DFT results

Experimentally, ZrO2 (P42/nmc) has a volume of 11.16 Å³/atom (diffraction). At the optB88-vdW level, tetragonal ZrO₂ shows a volume of 11.4 Å³/atom.